Computed values

With r²SCAN+rVV10, we obtain for Cs2NbSCl5 (I4mm) a flatness of the Wulff polyhedron of 1.
Calculations on Mg8In (I4/mmm) with r²SCAN yield a magnetic moment of 0.00 Bohr magnetons per atom.
Calculations on Mg2HgTe3 (Cc) with r²SCAN yield a magnetic moment of 0.00 Bohr magnetons per atom.
Calculations on SrLaZnRuO6 (P21) with r²SCAN yield a G of 62 GPa and an E of 165 GPa.
With the study of a defect (r²SCAN, against HSE06's band edges), we obtain for Pd on Ti's site in CaTi2O5 (Pmmn) a defect formation energy E_f (EF at midgap, most favorable chemical potentials) of 2.71 eV and a formation energy of the defect on its preferred site (Fermi level at midgap, most favourable chemical potentials) of 2.71 eV.
Experimentally, CsYHgSe3 (Cmcm) has a band gap of 2.54 eV (orthorhombic, single crystal, (001) face, measured on (001) crystal face). Calculations on CsYHgSe3 (Cmcm) with r²SCAN+rVV10 yield a calculated E_gap of 1.84 eV.
Experiment gives KCuO (KAgO type, I-4m2) a density of 3.32 g/cm³ (X-ray density). Calculations on KCuO (I4/mmm) with r²SCAN+U yield a theoretical density of 3.36 g/cm^3 and a ΔE vs. competing phases of -60 meV/atom.
With r²SCAN, we obtain for the zirconium digermanide (021) surface (Cmcm) an E_surf of 1.11 J m⁻².
Experimentally, PrZnAsO (P4/nmm) has a band gap of 1.9 eV (optical). Calculations on PrZnAsO (P4/nmm) with HSE (remark: 4f levels left out) yield a calculated E_gap of 1.51 eV.
With r²SCAN+rVV10, we obtain for Cs3GaSe3 (P21/c) a magnetic moment of 0.00 Bohr magnetons per atom.
With r²SCAN, we obtain for the Zr2ZnGa3 (31-2) surface (Cm) an E_surf of 1.62 J m⁻².
Calculations on the (011) surface of TiTa4W3 (Pmmm) with r²SCAN yield an E_surf of 3.06 J m⁻².